Simulation summary

| crystal | symmetry | case | functional | remark | result | experimental value |
|---|---|---|---|---|---|---|
| Cs2MgGe3Se8 | P212121 | structure from r2SCAN with the rVV10 vdW correction | G₀W₀@r2SCAN, plus r2SCAN's shift by spin-orbit coupling | - | calculated band gap Eg 3.06 eV | band gap 2.04 eV (orthorhombic) |
| PbVO3Cl | Pnma | - | optB86b-vdW | - | volume 15.8 A^3/atom | - |
| Na2IrO3 | C2/m | - | PBE | without LO-TO splitting | highest-frequency Γ mode without LO–TO splitting 535 cm^-1 | - |
| YCu2 | Imma | - | vdW-DF3-opt2 | - | volume 17.6 A^3/atom | volume 18.07 Å³/atom (diffraction) |
| Co3S4 | Fd-3m | - | HSEsol | - | m_spin(Co) 2.38 μB | - |
| tetragonal scheelite BiVO4 | I41/a | - | HSE06+D3 | of the electrons alone, at long wavelengths | index of refraction (n) 2.44; birefringence 0.171 | BiVO4 (phase not stated): refractive index 2.45 (at 670 nm, mean index) |
| KI | Fm-3m | - | MS2 | without LO-TO splitting | highest-frequency Γ mode without LO–TO splitting 99 cm^-1 | KI (Fm-3m): highest zone-centre phonon 101 cm⁻¹ (film, far-infrared transmission) |
| orthorhombic NdGaO3 | - | - | revPBE | without LO-TO splitting | highest-frequency Γ mode without LO–TO splitting 614 cm^-1 | - |
| α-Nb2C | Pnma | - | vdW-DF3-opt2 | - | a 10.929 Å; b-axis lattice constant 3.085 Å; c 4.962 Å | - |
| CsGeI3 | R3m | on the r2SCAN+rVV10 structure | r2SCAN+rVV10 with independent particles and HSE06's gap, where absorption reaches 1 per μm | - | calculated optical (excitonic) gap 1.19 eV | band gap 1.6 eV |
| CuAs2O4 | P42/mbc | - | B3LYP | - | bulk modulus 16 GPa | - |
| chalcopyrite-type ZnGeP2 | - | - | revPBE | - | a 5.539 Å; c 10.909 Å | a = 5.465, c = 10.771 Å (chalcopyrite) |
| tetragonal PbTiO3 | - | - | vdW-DF-cx | - | volume 12.5 A^3/atom | volume 12.67 Å³/atom (158 K, diffraction) |
| CuFeS2 | I-42d | - | BLYP | - | volume 19.1 A^3/atom | volume 18.22 Å³/atom (diffraction) |
| cubic Laves phase YAl2 | - | - | RPBE | - | a 7.937 Å | a = 7.863 Å (powder XRD) |
| α-Hf | - | - | B3LYP | - | a 3.232 Å; c 5.111 Å | a = 3.188, c = 5.042 Å (α, hcp, 273 K) |